Simulation summary

## AgCrHfS4 in P2/m, monoclinic, -0.8% uniaxial strain along [100]
DFT-PBEsol results
length of lattice vector a: 5.958 Å
cell length b: 3.543 Å
lattice parameter c: 6.374 Å
D_calc: 5.760 g/cm3
average nearest-neighbor distance ⟨dNN⟩: 2.453 Å
minimum first-shell distance around Hf: 2.500 Å

## Bi2SbSe3 in P3m1, trigonal, +1% biaxial strain in the (0001) plane
PBE+D3(BJ) results
length of lattice vector a: 4.223 Å
lattice parameter c: 22.20 Å
D_calc: 7.523 g/cm3
average nearest-neighbor distance ⟨dNN⟩: 2.918 Å
minimum first-shell distance around Bi: 2.880 Å
longest Bi–neighbour distance in the first coordination sphere: 3.080 Å

## Ni5AuSn2 in Amm2, orthorhombic, -4.5% uniaxial strain along [010]
DFT-PBEsol results
length of lattice vector a: 4.368 Å
cell length b: 5.235 Å
lattice parameter c: 9.265 Å
D_calc: 11.41 g/cm3
average nearest-neighbor distance ⟨dNN⟩: 2.572 Å
minimum first-shell distance around Ni: 2.560 Å

## Cu10Hg2Sb4S13 in I-42m, tetragonal, +1% biaxial strain in the (001) plane
DFT-PBEsol results
length of lattice vector a: 10.39 Å
lattice parameter c: 10.52 Å
D_calc: 5.677 g/cm3
average nearest-neighbor distance ⟨dNN⟩: 2.304 Å
minimum first-shell distance around Cu: 2.237 Å
longest Cu–neighbour distance in the first coordination sphere: 2.293 Å

## MnO2 in P4_2nm, tetragonal, at 12 GPa
DFT-r2SCAN results
length of lattice vector a: 4.320 Å
lattice parameter c: 2.827 Å
D_calc: 5.473 g/cm3
average nearest-neighbor distance ⟨dNN⟩: 1.840 Å
minimum first-shell distance around Mn: 1.840 Å
longest Mn–neighbour distance in the first coordination sphere: 1.863 Å
experimental value: MnO2 (pyrolusite, P42/mnm) at ambient pressure: density 5 g/cm³ (specific gravity)

## VRhAl in P-62m
DFT-PBE results
length of lattice vector a: 7.259 Å
lattice parameter c: 2.783 Å

## Co5Pd in R32, -3% uniaxial strain along [1-100]
DFT-PBEsol results
length of lattice vector a: 4.283 Å
lattice parameter c: 12.22 Å
D_calc: 10.07 g/cm3
average nearest-neighbor distance ⟨dNN⟩: 2.427 Å
minimum first-shell distance around Co: 2.405 Å
longest Co–neighbour distance in the first coordination sphere: 2.555 Å

## ordered In0.8Ga0.2P in Imm2, orthorhombic
DFT-r2SCAN results
length of lattice vector a: 4.106 Å
cell length b: 20.57 Å
lattice parameter c: 5.815 Å
D_calc: 4.625 g/cm3
average nearest-neighbor distance ⟨dNN⟩: 2.479 Å
minimum first-shell distance around P: 2.370 Å

## ordered CdSe0.5S0.5 in P-4m2, tetragonal
DFT-PBE results
length of lattice vector a: 4.289 Å
lattice parameter c: 6.068 Å
D_calc: 4.997 g/cm3
average nearest-neighbor distance ⟨dNN⟩: 2.606 Å

## Ti2CdN2 in P4mm, at 10 GPa
DFT-PBEsol results
length of lattice vector a: 3.834 Å
lattice parameter c: 4.928 Å
D_calc: 5.413 g/cm3
average nearest-neighbor distance ⟨dNN⟩: 1.998 Å

## ordered W0.5Mo0.5S2 in P-6m2, hexagonal
rev-vdW-DF2 results
length of lattice vector a: 3.168 Å
lattice parameter c: 12.36 Å
D_calc: 6.303 g/cm3
average nearest-neighbor distance ⟨dNN⟩: 2.413 Å
minimum first-shell distance around S: 2.410 Å
longest S–neighbour distance in the first coordination sphere: 2.416 Å

## RuNiSi2 in P2_1, monoclinic, +0.8% biaxial strain in the (100) plane
DFT (LDA) results
length of lattice vector a: 4.503 Å
cell length b: 4.616 Å
lattice parameter c: 4.575 Å
D_calc: 7.541 g/cm3
average nearest-neighbor distance ⟨dNN⟩: 2.359 Å
minimum first-shell distance around Si: 2.347 Å

## KIn2Ga in F-43m
DFT-PBEsol results
length of lattice vector a: 7.433 Å
D_calc: 5.473 g/cm3
average nearest-neighbor distance ⟨dNN⟩: 3.219 Å

## Ta6NiZn in Pm-3, cubic
DFT-PBEsol results
length of lattice vector a: 5.079 Å
D_calc: 15.33 g/cm3
average nearest-neighbor distance ⟨dNN⟩: 2.594 Å

## Sr2MgMn2F10 in C2/m, monoclinic
PBE+U results
length of lattice vector a: 18.30 Å
cell length b: 6.082 Å
lattice parameter c: 7.942 Å
lattice parameter β (conventional cell): 109.6 degrees

## K2BaGeO4 in I-4, tetragonal, at 3 GPa
DFT-PBEsol results
length of lattice vector a: 6.286 Å
lattice parameter c: 7.209 Å
D_calc: 4.106 g/cm3
average nearest-neighbor distance ⟨dNN⟩: 2.115 Å
minimum first-shell distance around Ge: 1.772 Å
longest Ge–neighbour distance in the first coordination sphere: 1.772 Å

## Co2NiCu in P-6m2, hexagonal
DFT-PBE results
length of lattice vector a: 2.498 Å
lattice parameter c: 8.271 Å
D_calc: 8.922 g/cm3
average nearest-neighbor distance ⟨dNN⟩: 2.477 Å

## HfTiSSe3 in P3m1, trigonal, at 3 GPa
rev-vdW-DF2 results
length of lattice vector a: 3.551 Å
lattice parameter c: 11.50 Å
D_calc: 6.551 g/cm3
average nearest-neighbor distance ⟨dNN⟩: 2.554 Å

## Pb2ZrHfO6 in P4mm, tetragonal, at 7.5 GPa
DFT-PBEsol results
length of lattice vector a: 5.723 Å
lattice parameter c: 4.143 Å
D_calc: 9.545 g/cm3
average nearest-neighbor distance ⟨dNN⟩: 2.110 Å
mean distance between the hafnium site and the 6 closest atoms: 2.046 Å

## LuScSi2O7 in C2, monoclinic, -1.6% biaxial strain in the (010) plane
DFT-PBEsol results
length of lattice vector a: 6.489 Å
cell length b: 8.772 Å
lattice parameter c: 4.627 Å
D_calc: 5.005 g/cm3
average nearest-neighbor distance ⟨dNN⟩: 1.720 Å
minimum first-shell distance around Si: 1.621 Å

## ordered PbGe2.5Si2.5 in P3m1, trigonal, +1.6% biaxial strain in the (0001) plane
DFT-r2SCAN results
length of lattice vector a: 4.153 Å
lattice parameter c: 19.97 Å
D_calc: 5.110 g/cm3
average nearest-neighbor distance ⟨dNN⟩: 2.438 Å
minimum first-shell distance around Si: 2.395 Å
longest Si–neighbour distance in the first coordination sphere: 2.601 Å

## Mg2TiGeO6 in R3, -1.6% biaxial strain in the (0001) plane
DFT-PBE results
length of lattice vector a: 4.982 Å
lattice parameter c: 14.06 Å
D_calc: 4.370 g/cm3
average nearest-neighbor distance ⟨dNN⟩: 1.903 Å
minimum first-shell distance around Ge: 1.854 Å
longest Ge–neighbour distance in the first coordination sphere: 2.011 Å

## Pb6SeTe5 in P-3m1, trigonal
DFT-r2SCAN results
length of lattice vector a: 4.579 Å
lattice parameter c: 22.44 Å
D_calc: 7.986 g/cm3
average nearest-neighbor distance ⟨dNN⟩: 3.227 Å
minimum first-shell distance around Se: 3.130 Å
longest Se–neighbour distance in the first coordination sphere: 3.130 Å

## C15 ZrZn2
DFT-PBEsol results
length of lattice vector a: 7.285 Å
D_calc: 7.628 g/cm3
average nearest-neighbor distance ⟨dNN⟩: 2.724 Å
experimental value: a = 7.396 Å (MgCu2 (C15) type, at 35 at.% Zr), density 7.16 g/cm³ (cubic)

## CoPtSi2 in Pmc21, +0.75% biaxial strain in the (001) plane
DFT-PBEsol results
length of lattice vector a: 3.398 Å
cell length b: 5.951 Å
lattice parameter c: 5.243 Å
D_calc: 9.715 g/cm3
average nearest-neighbor distance ⟨dNN⟩: 2.302 Å
minimum first-shell distance around Si: 2.271 Å

## TaPtS4 in C2/m, monoclinic, at 4 GPa
PBE+D3(BJ) results
length of lattice vector a: 11.98 Å
cell length b: 3.444 Å
lattice parameter c: 5.874 Å
D_calc: 7.913 g/cm3
average nearest-neighbor distance ⟨dNN⟩: 2.414 Å
mean distance between the sulfur site and the 3 closest atoms: 2.431 Å

## CdMnSeTe in R3m, rhombohedral, -1% uniaxial strain along [0001]
DFT-PBEsol results
remark: not the ground state
length of lattice vector a: 4.374 Å
lattice parameter c: 20.92 Å
D_calc: 5.373 g/cm3
average nearest-neighbor distance ⟨dNN⟩: 2.619 Å
minimum first-shell distance around Se: 2.579 Å
longest Se–neighbour distance in the first coordination sphere: 2.628 Å

## La2AlGaO6 in R-3, rhombohedral, at 15 GPa
DFT-PBE results
length of lattice vector a: 5.369 Å
lattice parameter c: 13.01 Å
D_calc: 7.220 g/cm3
average nearest-neighbor distance ⟨dNN⟩: 1.990 Å

## RuRhAl2 in P4/mmm, tetragonal, +2% uniaxial strain along [110]
DFT-PBE results
length of lattice vector a: 3.025 Å
lattice parameter c: 5.971 Å
D_calc: 7.843 g/cm3
average nearest-neighbor distance ⟨dNN⟩: 2.576 Å
minimum first-shell distance around Rh: 2.609 Å
longest Rh–neighbour distance in the first coordination sphere: 2.651 Å

## 211 MAX phase V2AlC, +1% biaxial strain in the (0001) plane
DFT-r2SCAN results
length of lattice vector a: 2.916 Å
lattice parameter c: 13.04 Å
D_calc: 4.874 g/cm3
average nearest-neighbor distance ⟨dNN⟩: 2.196 Å
minimum first-shell distance around Al: 2.727 Å
longest Al–neighbour distance in the first coordination sphere: 2.916 Å
experimental value: unstrained V2AlC (211 MAX phase, P63/mmc): density 4.8 g/cm³; unstrained V2AlC (MAX phase, P63/mmc): a = 2.91, c = 13.1 Å (single crystal)

## TaMoSSe3 in P3m1, -0.5% biaxial strain in the (0001) plane
PBE+D3(BJ) results
length of lattice vector a: 3.306 Å
lattice parameter c: 12.51 Å
D_calc: 7.657 g/cm3
average nearest-neighbor distance ⟨dNN⟩: 2.515 Å
minimum first-shell distance around Ta: 2.453 Å
longest Ta–neighbour distance in the first coordination sphere: 2.585 Å

## CdAs in Pbca, orthorhombic, -0.8% biaxial strain in the (001) plane
DFT-PBEsol results
length of lattice vector a: 5.913 Å
cell length b: 7.757 Å
lattice parameter c: 8.082 Å
D_calc: 6.714 g/cm3
average nearest-neighbor distance ⟨dNN⟩: 2.539 Å
minimum first-shell distance around Cd: 2.624 Å
experimental value: CdAs (Pbca): a = 5.993, b = 7.819, c = 8.011 Å (powder, X-ray diffraction, on the paper's own axes); unstrained CdAs (orthorhombic, Pbca): density 6.63 g/cm³